DFT results

Calculations on LiCa2Ga (space group Fm-3m) with DFT-PBEsol yield a bulk modulus B$_0$ of 31 GPa. With DFT (LDA), we obtain for HfGeO$_4$ (hafnium germanate) (space group No. 65) a bulk modulus B$_0$ of 238 GPa. As measured, HfGeO4 (I41/a) has a bulk modulus of 242 GPa. Calculations on MgZn2Te3 (space group P3m1) with MACE-MPA-0 (machine-learned potential) yield a bulk modulus B$_0$ of 42 GPa. With PET-OMat-S (machine-learned potential), we obtain for Nb$_2$CSi (space group No. 166) a bulk modulus B$_0$ of 179 GPa. Calculations on TiFe$_3$N (space group No. 221) with MACE-MPA-0 (machine-learned potential) yield a bulk modulus B$_0$ of 207 GPa. With SevenNet-l3i5 (machine-learned potential), we obtain for MgZnSn$_2$O$_6$ (space group No. 146) a bulk modulus B$_0$ of 141 GPa. Calculations on Pd2GeSi (space group Cm) with PET-OMat-S (machine-learned potential) yield a bulk modulus B$_0$ of 132 GPa. Calculations on CdHgSeTe (space group No. 25) with Stillinger-Weber (force field) yield a bulk modulus B$_0$ of 47 GPa. Calculations on zinc-blende GaSb (space group F-43m) with LAK yield a bulk modulus B$_0$ of 52 GPa. In the lab, it shows a bulk modulus of 56.3 GPa (zincblende). With PET-MAD-S 1.6 (machine-learned potential), we obtain for InTe (space group Fm-3m) a bulk modulus B$_0$ of 40 GPa. Experiment gives InTe (Fm-3m) a bulk modulus of 69.7 GPa (6-coordinate). Calculations on CdMgSn$_2$O$_6$ (space group No. 146) with MACE-MPA-0 (machine-learned potential) yield a bulk modulus B$_0$ of 134 GPa. With MACE-MPA-0 (machine-learned potential), we obtain for Li$_8$BaSrB$_4$O$_{12}$ (space group No. 65) a bulk modulus B$_0$ of 66 GPa. Calculations on In$_7$Sb$_5$As$_2$ (space group No. 160) with PET-OMAD-S (machine-learned potential) yield a bulk modulus B$_0$ of 43 GPa. Calculations on SrGa2 (space group P6/mmm) with DFT (LDA) yield a bulk modulus B$_0$ of 51 GPa. Calculations on CrSnO$_3$ (space group No. 146) with PET-OMat-S (machine-learned potential) (remark: not the ground state) yield a bulk modulus B$_0$ of 143 GPa. With PET-MAD-S 1.6 (machine-learned potential), we obtain for MgHgCu (space group Imma) a bulk modulus B$_0$ of 80 GPa. With Stillinger-Weber (force field), we obtain for Cd2Hg2ZnTe5 (space group Imm2) a bulk modulus B$_0$ of 44 GPa. With DFT-r2SCAN, we obtain for Ge (germanium) (space group No. 96) a bulk modulus B$_0$ of 64 GPa. In experiments on it, the bulk modulus is 76 GPa (Ge-III, st12, pressure derivative fixed at 5, compression). With MACE-MPA-0 (machine-learned potential), we obtain for delta-TiH2 (space group Fm-3m) (remark: doubtful: the cell is unstable against strain in DFT) a bulk modulus B$_0$ of 162 GPa. In the lab, TiH2 (I4/mmm) shows a bulk modulus of 146 GPa (powder, synchrotron X-ray diffraction in a diamond anvil cell to 34 GPa). With SevenNet-l3i5 (machine-learned potential), we obtain for TaRePb$_2$Si$_2$ (space group No. 12) a bulk modulus B$_0$ of 129 GPa. With DFT-PBE, we obtain for zinc-blende gallium nitride (space group No. 216) a bulk modulus B$_0$ of 172 GPa. When GaN (hexagonal, P63mc) is measured, the bulk modulus is 188 GPa. Calculations on Fe$_2$CoPd (space group No. 65) with MACE-MPA-0 (machine-learned potential) yield a bulk modulus B$_0$ of 153 GPa. Calculations on pyrochlore cadmium pyrotantalate with MACE-MPA-0 (machine-learned potential) yield a bulk modulus B$_0$ of 164 GPa. With BLYP, we obtain for ZnSnO$_2$ (space group No. 6) a bulk modulus B$_0$ of 78 GPa.